DFT results

Task: estimate the HISS result for Ga2Pt2Zn [P-3m1] (remark: without LO-TO splitting).
Answer: maximum zone-center phonon frequency (no LO-TO splitting) 233 1/cm

Q: What does LC-ωPBE give for As2Li2MgZn [P-4m2]?
A: The calculated bandgap is 5.7 eV.

Task: estimate the DFT (PBEsol) result for Ge3Hf4Si [Pm].
Answer: longitudinal sound speed in the polycrystalline material 4.741 km/s, S-wave velocity of the polycrystalline material 2.698 km/s and Debye temperature from elastic wave velocities 343.8 K

Q: What does rev-vdW-DF2 give for Al3As2InN2 [P3m1]?
A: The mean density of states in a window of roughly ±0.2 eV centred on EF is 0.086 states/eV per atom.

Task: estimate the MACE-MPA-0 (machine-learned potential) result for Cl6CsInPb [P312] (uniaxially strained by -1.6% along [11-20]).
Answer: lowest q = 0 optical phonon frequency ν_opt (minus sign if imaginary) 26.94 1/cm

Q: What does r²SCAN-L give for GeHf2N [P63/mmc]?
A: The atomic volume is 15 Å^3/atom.

In the lab, Sb2Te (P-3m1) shows a highest zone-centre phonon of 162 cm⁻¹ (film, Raman at room temperature).
Q: What does r²SCAN+D3(BJ) give for δ-Sb2Te (+1.5% (10-10) biaxial strain) (remark: without LO-TO splitting)?
A: The maximum zone-center phonon frequency (no LO-TO splitting) is 176 1/cm.

Q: What does DFT (PBEsol) give for La2LiNbO6 [P21/c] (+0.5% (001) biaxial strain)?
A: The strain-induced change in total energy is 0.313 meV per atom and the average in-plane stress (tensile positive) is 0.787 GPa.

Q: What does DFT (PBEsol) give for PbMoF6 [R-3m] (on the lattice of BaMoF6) (remark: without LO-TO splitting)?
A: The maximum zone-center phonon frequency (no LO-TO splitting) is 570 1/cm.

Task: estimate the HSE06 hybrid DFT result for CrMnCoSi [F-43m] (remark: doubtful: it includes the strain energy of another functional's geometry).
Answer: enthalpy of formation -0.2 eV atom⁻¹

Q: What does AM05 give for YSi2 [P6/mmm] (+0.8% uniaxial strain along [0001])?
A: The mean density of states in a window of roughly ±0.2 eV centred on EF is 0.579 states/eV per atom and the mean carrier speed at the Fermi energy is 7.008 10⁵ m/s.

Task: estimate the optB88-vdW result for HfSi (hafnium monosilicide) [Cmcm] (remark: doubtful).
Answer: mean carrier speed at the Fermi energy 5.207 10⁵ m/s